Simulation summary

[PET-MAD-S 1.6 (machine-learned potential)] ordered MoSe₀.₅Te₁.₅ (Pmn2₁), 2D slab, 1 monolayer (remark: doubtful: it includes the strain energy of another functional's geometry): formation enthalpy = -0.4 eV per atom
[rVV10] FePTe3 (C2/m), sheet, 1 layer: work function φ = 4.9 eV
[PBEsol] Au3In2Sb (C2/m), (010) surface, 10.5 Å film: mean nearest-neighbour distance = 2.832 Å, vertical distance between the film's topmost and bottommost nuclei = 8.387 Å, minimum nearest-neighbour distance = 2.808 Å
[PBEsol] Al₅In₂AsSb₆ (P1): cell parameter a = 4.386 Å, length of lattice vector b = 9.746 Å, c-axis length = 10.69 Å
[LDA] Ni₂Fe₂B₃ (C2/c) (remark: doubtful: the average over energy may be far from the value at the Fermi level itself, and can even change the other way): electronic DOS in a window of about ±0.4 eV centered on the Fermi energy = 0.713 states/eV per atom
[r2SCAN] ordered In₀.₅Ga₀.₅P (P3m1), neutral indium vacancy, 36-atom host supercell, chemical potentials taken from the elemental phases: ΔE_f = 4.3 eV
[PBEsol] CuCsCl₂Br(100) surface (Cmcm), t_film = 10.8 Å: work function φ = 5.4 eV
[PBEsol] ordered Hf₀.₅Zr₀.₂₅Ti₀.₂₅O₂ (Pm), neutral oxygen vacancy (next to 2 Hf and 1 Ti), 24-atom supercell: mean outward displacement of first-shell atoms from the defect site = 0.008 Å, maximum host-atom displacement Δr_max = 0.145 Å
[LDA] beta-trisilicon tetranitride(0001) surface, t_film = 7.3 Å: valence band maximum below the vacuum level = 6.1 eV
[PBE] D022-Ga₃Ti(100) surface (I4/mmm), t_film = 7.6 Å: electronic DOS in a window of about ±0.2 eV centered on the Fermi energy = 0.771 states/eV per atom
[LDA] BaC2N2S2 (C2/c), neutral N vacancy, 28-atom cell: total spin magnetic moment of the cell = 1 μ_B, largest local magnetic moment (spin contribution) = 0.580 μ_B
[PBE] AuLa(010) surface (Cmcm), t_film = 17.0 Å (remark: doubtful: it includes the strain energy of another functional's geometry): γ_surf = 0.9 J/m²
[PBE0] ordered Sn₀.₅Si₀.₅C (P6₃mc), bismuth incorporated on the tin sublattice, 12.5% Bi doping (remark: doubtful): total spin magnetic moment of the cell = 0.500 μ_B, largest local magnetic moment (spin contribution) = 0.153 μ_B
[LAK] ordered ScIn₀.₅Al₀.₅O₃ (R3), tin incorporated on the aluminum sublattice, on 1 of 4 sublattice sites (remark: doubtful: it includes the strain energy of another functional's geometry): substitution energy E_sub = 5.8 eV
[RPBE] Zn₂CdS₃(100) surface (I-4m2), t_film = 7.9 Å (remark: doubtful: it includes the strain energy of another functional's geometry): γ_surf = 0.4 J/m²
[PBEsol] ordered Sc₀.₂₅In₀.₅Al₀.₂₅N, (010)-oriented film, about 8 Å thick, orientation given in the ordered crystal's axes, with antimony in place of the outermost nitrogen: mean nearest-neighbour distance = 2.058 Å, out-of-plane distance between the outermost atoms = 9.201 Å, shortest interatomic distance between a substituted site and the remainder of the film = 2.764 Å
[SevenNet-0 (machine-learned potential)] fluorite-type strontium difluoride(110) surface, t_film = 10.2 Å: γ_surf = 0.6 J/m² [lab value: SrF2 (fluorite, Fm-3m): surface energy 0.26 J/m² (controlled cleavage)]
[PBEsol] ordered Zr₀.₅Ti₀.₅O₂(100) surface (Pmma), t_film = 3.9 Å: γ_surf = 0.7 J/m²
[r2SCAN] ordered Si₀.₅Ge₀.₅(100) surface (Iba2), 13.5 Å film with H-terminated surfaces: electron affinity = 4.2 eV
[PBEsol] ordered ZrNCl₀.₇₅Br₀.₂₅, 2D slab: m_e* = 0.32 mₑ
[PBE] Ge₂SiN₄ (P2₁/m): theoretical largest energy gap near the Fermi level = 2.674 eV, theoretical gap between the highest occupied and lowest unoccupied levels = 2.674 eV
[MEAM (force field)] PtCu4 (R-3m): elastic stiffness constant C44 = 43.09 GPa, Voigt-Reuss-Hill Poisson ratio ν_VRH = 0.360, longitudinal wave velocity of the polycrystalline aggregate = 4.492 km/s, transverse sound velocity v_t of the polycrystalline aggregate = 2.103 km/s, θ_D from elastic constants = 301.7 K
[PBE] Fe2SeTe (P-6m2), (11-20) surface, 6.0 Å film (remark: doubtful): electronic DOS in a window of about ±0.2 eV centered on the Fermi energy = 0.947 states/eV per atom
[PBE] ordered W₀.₅Mo₀.₅GeSi (Amm2): electronic DOS in a window of about ±0.4 eV centered on the Fermi energy = 0.198 states/eV per atom
[r2SCAN] ordered In₀.₅Ga₀.₅As₀.₅Sb₀.₅(11-20) surface (P3m1), t_film = 6.4 Å (remark: doubtful: it includes the strain energy of another functional's geometry): γ_surf = 0.4 J/m²
[LDA] tetragonal LaC2 (I4/mmm): electronic DOS in a window of about ±0.2 eV centered on the Fermi energy = 0.298 states/eV per atom, mean Fermi speed = 8.551 10⁵ m/s
[PBEsol] Hf₄CN₃ (R-3m), phosphorus incorporated on the nitrogen sublattice (site 1 of 2), on 1 of 12 sublattice sites: substitution energy E_sub = 3.4 eV
[PBEsol] SnTiS₄(110) surface (Imma), t_film = 10.0 Å: valence band maximum below the vacuum level = 6.2 eV
[PBEsol] La₂MgO₄ (I4/mmm): m_e* = 0.54 mₑ
[PBE] rocksalt caesium chloride(001) surface (Fm-3m), t_film = 3.4 Å: theoretical E_g = 4.4 eV [lab value: bulk CsCl (Pm-3m): band gap 8.3 eV]
[mBJ] Sc₄YN₅ (C2/m): theoretical largest energy gap near the Fermi level = 1.002 eV, theoretical gap between the highest occupied and lowest unoccupied levels = 1.002 eV
[PBEsol] VTaO₅ (P2₁/m): cell parameter a = 3.913 Å, length of lattice vector b = 3.723 Å, c-axis length = 12.38 Å, ρ_calc = 5.742 g/cm3, mean nearest-neighbour distance = 1.796 Å, conventional unit cell angle β = 90.01 degrees